First-principles data

r²SCAN gives Nb₂Hg₂O₆Se (space group C2, monoclinic) a heat of formation of -1.9 eV per atom.
HSE predicts that SnYSbO₆ (space group P4₂nm, tetragonal) has a theoretical band-gap energy of 3.5 eV.
HSE predicts that NbAgS₂ (space group P6₃/mmc, hexagonal) has a theoretical Eg (direct) of 1.02 eV.
r2SCAN+rVV10 predicts that ZrTiSe4 (space group P2/c) has an εs of 80.
GGA-PBEsol gives SrIn3 (space group P63/mmc) (compare: mixture) a V_PBEsol of 27.39 Å³/atom and a PBEsol formation energy of -0.369 eV per atom.
HSE gives SnAgSbSe₃ (space group Pmn2₁, orthorhombic) a theoretical Eg (direct) of 1.44 eV.
rev-vdW-DF2 gives Hf2AsS2 (space group R-3m) a mean atomic volume of 21 Å³/atom.
As measured, Ti3SiC2 (P63/mmc) has a volume of 11.96 Å³/atom (diffraction). r²SCAN gives alpha-Ti₃SiC₂ a mean atomic volume of 12 Å³/atom.
GGA-PBEsol predicts that In₄Pt₂Li (space group P4/mmm, tetragonal) has a phonon contribution to the resistivity at T = 300 K along the best-conducting axis of 7.10 micro-ohm cm, a ratio of the resistivity along the least conductive direction to that along the most conductive of 1.05, a phonon contribution to the electrical resistivity at 77 K (Ziman formula) of 1.46 micro-ohm cm, a temperature coefficient of the phonon-limited resistivity at 300 K of 0.35 % per K, an electron mean free time in the Drude model at 300 K of 12.3 fs and a DFT-PBEsol intraband plasma frequency of 7.44 eV.
HSE predicts that Tl₃BO₃ (space group P6₃/m, hexagonal) has a theoretical band-gap energy of 2.1 eV.
GGA-PBE predicts that MnZrSi (space group Pnma, orthorhombic) has a maximum on-site magnetic moment of 2.31 μ_B, a saturation magnetic polarisation Js of 0.00 T, an unsigned degree of spin polarisation at EF of 0.0 % and an energy of the lowest non-ferromagnetic order relative to the ferromagnetic state of -23 meV per magnetic atom.
HSE gives SrGa2Se4 (space group I422) a theoretical band-gap energy of 2.8 eV.